Simulation summary

At the r2SCAN level, LaMnSi2 in Cmcm (+2% biaxial strain in the (010) plane) shows a magnetic moment of 0.77 μ_B/atom. In the lab, unstrained LaMnSi2 (Cmcm) shows a saturation moment per atom of 0.45 μB (powder, 4.2 K, magnetisation extrapolated to infinite field).
According to r2SCAN, a two-dimensional crystal of ZrSSe has a computed Eg (direct) of 0.863 eV.